First-principles data

HSE06 run on Ca7Cu8MgN8 (I-4m2) finished: computed band gap = 1.46 eV
HSE06 run on HfO10TiTl4 (P21/m) finished: computed band gap = 1.72 eV
HSE06 run on In2O18Zn15 (Amm2) finished: computed band gap = 1.94 eV
HSEsol run on AgAl27Sn14Te14 (P1) finished: computed band gap = 0.68 eV
HSE06+D3 run on CdMg3Te4 (I-42m) finished: computed band gap = 3.00 eV; vs experiment: CdMg3Te4 (alloy, F-43m): band gap = 2.8 eV (film)
HSE06 run on CuHfRbS3 (Cmcm) finished: computed band gap = 1.70 eV; vs experiment: band gap = 1.7 eV (powder, diffuse reflectance)
HSE06 run on V2Ga5 (P4/mbm) finished: computed band gap = 0.00 eV; vs experiment: band gap = 0 eV (Mn2Hg5 type, a metal, no gap)
r2SCAN run on CuMoTi2 (P4/mmm) finished: computed band gap = 0.00 eV
DD-RSH-CAM with r2SCAN's spin-orbit coupling run on Cd5Mg19Te23 (Amm2) finished: computed band gap = 2.84 eV
HSE06 run on Ta5Fe5Ru5Ga3Al2 (P4/nmm) finished: computed band gap = 0.00 eV
HSE06 run on I2Sb2Sn (P-3m1) finished: computed band gap = 0.85 eV
HSE06 run on Mg3O16Pt4Zn5 (P2) finished: computed band gap = 3.55 eV
HSE06 run on Al3GaN4 (P63mc) finished: computed band gap = 4.80 eV; vs experiment: Al3GaN4 (alloy, P63mc): band gap = 5.2 eV (film, doped, 295 K, photoluminescence)
DD-r2SCANH with spin-orbit coupling run on Cu3S2Se2Ta (F-43m) finished: computed band gap = 2.90 eV
HSE06 run on NaO8Rb4TaY2 (Cmce) finished: computed band gap = 4.57 eV
HSE06 run on La2PtSe2 (Pnma) finished: computed band gap = 0.85 eV
HSE06 run on NaSr6O6F (R-3) finished: computed band gap = 5.13 eV
r2SCAN run on B6NbTa2 (P-3m1) finished: computed band gap = 0.00 eV
r2SCAN run on CdHgOSe (Pca21) finished: computed band gap = 0.00 eV
r2SCAN+D4 run on Bi2S2Te (Pnma) finished: computed band gap = 1.28 eV
HSE06 run on OsRuTe4 (P21/c) finished: computed band gap = 0.57 eV
r2SCAN run on CaLaRuSc3Sn2 (P4/mmm) finished: computed band gap = 0.00 eV
r2SCAN run on Zr7TiNi7As8H (Pm) finished: computed band gap = 0.00 eV
G0W0 with spin-orbit coupling run on H3NSe2Zn2 (Pmn21) finished: computed band gap = 3.14 eV
HSE06 run on I2O12Zn5 (R3) finished: computed band gap = 2.59 eV
optB86b-vdW run on BSCl (P321) finished: computed band gap = 2.63 eV
HSE06 run on Al2Na2SSe5Si2Te2 (P-1) finished: computed band gap = 2.32 eV
r2SCAN+rVV10 run on Ca3GeS2Se2 (P21) finished: computed band gap = 1.32 eV
DD-r2SCANH run on B7O2N5F2 (P21) finished: computed band gap = 8.15 eV
HSE06 run on Nd6O20P4Pb (P-1) (remark: 4f levels left out) finished: computed band gap = 5.55 eV
HSE06 run on normal spinel In2MgO4 finished: computed band gap = 3.54 eV
evGW0 run on La2GaN3 (C2/c) finished: computed band gap = 2.80 eV